revPBE gives InBN2 (No. 156) a volume of 10.9 Å³/atom.
PET-MAD-S 1.6 (machine-learned potential) predicts that HfSiC2 (P3m1) has a volume of 13.1 Å³/atom.
DFT (PBE) gives SnCdP2 (No. 156) (under 3 GPa pressure) a volume of 25.3 Å³/atom.
EDIP (force field) gives Si-III (under biaxial strain of +1% in the (001) plane) a volume of 18.8 Å³/atom. When unstrained Si (Ia-3) is measured, the volume is 18.26 Å³/atom (diffraction).
DFT (PBE) gives chalcopyrite MgSiN2 a volume of 10.8 Å³/atom.
PET-MAD-S 1.6 (machine-learned potential) gives AlSc3Zn2O8 (No. 166) (under biaxial strain of +1% in the (0001) plane) a volume of 11.4 Å³/atom.
rev-vdW-DF2 gives ordered W0.5Mo0.5Se1.25Te0.75 (No. 156) (-2% [11-20] uniaxial strain) a volume of 22.0 Å³/atom.
PBE+D3 predicts that ordered AlAs0.5Sb0.5 (No. 156) (-1% [1-100] uniaxial strain) has a volume of 26.6 Å³/atom.
PET-OMat-S (machine-learned potential) predicts that ordered NbWAs1.5P2.5 (No. 8) (-1% [010] uniaxial strain) has a volume of 16.4 Å³/atom.
DFT (PBEsol) predicts that ZrLu3Te4 (No. 221) has a volume of 25.8 Å³/atom.
PBE+U predicts that V2ZnSr6O12 (No. 12) has a volume of 13.9 Å³/atom.
GFN1-xTB (tight binding) predicts that MnP-type NiSi (Pnma) (+0.5% uniaxial strain along [010]) (remark: doubtful: it relaxed to a cell whose proportions differ from the given one's by over 8%) has a volume of 13.9 Å³/atom. Measurements on unstrained NiSi (Pnma) find a volume of 12.15 Å³/atom (diffraction).